Calculated properties

Calculations on YSc3AlN5 in Cm with PBE0 yield a calculated widest gap near the Fermi level of 1.984 eV and a calculated gap between filled and empty levels of 1.984 eV.
Calculations on NbTa2O6 in P-3m1 with MACE-MPA-0 (machine-learned potential) (remark: doubtful: it relaxed to a cell whose proportions differ from the given one's by over 8%) yield a formation energy of -2.52 eV/atom.
Calculations on the (001) surface of karrooite (MgTi2O5) in Cmcm (15.0 Å thin film) with PBEsol+U yield a calculated band gap of 2.74 eV. Experimentally, bulk MgTi2O5 (pseudobrookite, Cmcm) has a band gap of 3.4 eV.
Calculations on the (001) surface of monoclinic ZrO2 in P21/c (7.8 Å film) with HSE06@PBE yield a calculated band gap of 5.81 eV. Experiment gives bulk ZrO2 (P21/c) a band gap of 5.5 eV.
With HSE06 hybrid DFT, we obtain for the (010) surface of Si2N2O in Cmc21 (5.5 Å film) a calculated smallest direct gap of 4.071 eV.
Calculations on a neutral Ge_{i} center in ordered Ge0.375Si0.625 in P3m1 (supercell size: 32 atoms) with DFT (PBEsol) yield a largest shift of a host atom of 2.526 Å.
With DFT (PBEsol), we obtain for the rock salt InN (001) surface in Fm-3m (20.9 Å thin film) (remark: doubtful) a density of states within about 0.2 eV of the Fermi level of 0.051 states/eV per atom.
With DFT (PBEsol), we obtain for Ti3Co3Si2Ge in P-6 a magnetic moment of 0.00 μB/atom.